When CaSn2ZnSe4 in P4mm (at 4 GPa) is calculated with SCAN, the calculated energy gap is 0.00 eV.
We ran r2SCAN meta-GGA on trigonal lanthanum scandate (LaScO3) in P3m1, trigonal (on the lattice of LaLuO3) and found that its calculated energy gap is 3.03 eV. Experimentally, unstrained LaScO3 (Pnma) has a band gap of 6.0 eV (onset of optical conductivity).
We ran WC on tetragonal ordered Sn0.25Ge0.75 in I-42d, tetragonal and found that its calculated energy gap is 0.00 eV.
When rhombohedral ordered AlAs0.5Sb0.5 in R3m, rhombohedral (+2% uniaxial strain along [11-20]) is calculated with GW (G₀W₀@PBE), the calculated energy gap is 1.11 eV.
We ran r²SCAN+D3(BJ) on trigonal In5GaSe5S in P3m1, trigonal (-1.5% uniaxial strain along [1-100]) and found that its calculated energy gap is 0.74 eV.
When trigonal ordered Ga0.5Al0.5N in P3m1, trigonal (-3.6% biaxial strain in the (0001) plane) is calculated with DFT-LDA, the calculated energy gap is 2.77 eV.
When trigonal MgCdZnO3 in P3m1, trigonal (-2% biaxial strain in the (11-20) plane) is calculated with PBE+D3(BJ), the calculated energy gap is 1.20 eV.
We ran DFT (PBE) on MnPS3 in C2/m (+2.4% biaxial strain in the (001) plane, other dimensions held) and found that its calculated energy gap is 1.14 eV. In the lab, unstrained MnPS3 (C2/m) shows an optical gap of 2.94 eV (with localised transitions between d levels at lower energies, at 5 K).